Simulation summary

[PBE+D3(BJ)] InSb3Se3Te3 in Pm, sheet, 2 layers (remark: doubtful): IP = 5.14 eV
[DFT (r2SCAN)] CaCuP(11-20) surface in P6_3/mmc, t_film = 4.0 Å: IP = 3.84 eV
[HSE03] GeSi2(11-20) surface in P3m1, d_slab = 3.9 Å, hydrogen termination: IP = 5.39 eV
[HSE06@PBE] GeP (germanium monophosphide) in C2/m, 2D slab, number of layers: 2: IP = 5.11 eV
[PBE+D3(BJ)] CdSnS2 in R3m, 2D slab, number of layers: 2 (remark: doubtful): IP = 4.86 eV
[DFT (PBEsol)] SnGeSTe(11-20) surface in R3m, t_film = 8.2 Å: IP = 4.72 eV
[WC] rock-salt potassium fluoride(001) surface, t_film = 21.3 Å: IP = 6.05 eV [expt.: KF (Fm-3m): ionisation energy 10.44 eV (photoelectric threshold)]
[TPSS] Pb2SnS3 in P21/m, (010) surface, 6.3 Å film: IP = 4.35 eV
[HSE06@PBE] ZnS (zinc monosulfide) in P4_2/mnm, (001) slab, t_film = 7.6 Å: IP = 6.98 eV [expt.: ZnS (phase not stated): ionisation energy 7.5 eV]
[HSE06@PBE] W2S3Te in Pmn2_1, 2D slab, number of layers: 2 (remark: doubtful): IP = 4.14 eV
[hybrid DFT (HSE06)] rhombohedral tetraaluminium tricarbide(11-20) surface in R-3m, t_film = 5.0 Å: IP = 5.07 eV
[MS2] wurtzite indium monoantimonide(11-20) surface, t_film = 9.4 Å: IP = 4.90 eV [expt.: InSb (F-43m): ionisation energy 4.77 eV]
[PBE+D3(BJ)] PbCdTe2 in R3m, sheet, 3 layers (remark: doubtful): IP = 4.83 eV
[DFT (PBE)] Pb4SnS4Se in I4mm, (100) surface, 4.3 Å film: IP = 4.79 eV
[PBE+D3(BJ)] AsSbSe2Te in R3m, sheet, 1 layer (remark: doubtful): IP = 5.42 eV
[DFT (PBE)] Ga2AlAs2Sb(11-20) surface in P3m1, t_film = 6.3 Å: IP = 5.00 eV
[LAK] alpha-quartz SiO2 in P3221, (0001) surface, 5.5 Å film: IP = 8.62 eV [expt.: SiO2 (amorphous): ionisation energy 9.4 eV]
[DFT (PBEsol)] zinc-blende cadmium(II) selenide(110) surface, t_film = 10.8 Å: IP = 5.65 eV [expt.: CdSe (phase not stated): ionisation energy 6.62 eV (single crystal, (110) face, 1x1 surface)]
[DFT-LDA] In2CS(11-20) surface in R3m, t_film = 7.7 Å: IP = 5.16 eV
[DFT-LDA] SnGeSe2 in Pmc21, sheet, 1 layer (remark: doubtful): IP = 4.97 eV
[hybrid DFT (HSE06)] LiMgN (lithium magnesium nitride), thin (101)-oriented layer, around 12 angstroms thick, outermost lithium swapped out for silver: IP = 3.66 eV
[HSE06@PBE] zinc-blende SiGe(110) surface in F-43m, d_slab = 17.6 Å, hydrogen termination: IP = 4.73 eV
[HSEsol] alpha-copper indium selenide(110) surface, t_film = 6.2 Å: IP = 5.95 eV [expt.: CuInSe2 (I-42d): ionisation energy 5.65 eV (single crystal, (011) face, photoelectron spectroscopy)]
[DFT (PBEsol)] rock-salt caesium chloride(110) surface, t_film = 9.7 Å: IP = 5.55 eV [expt.: CsCl (Pm-3m): ionisation energy 7.71 eV (photoelectric threshold)]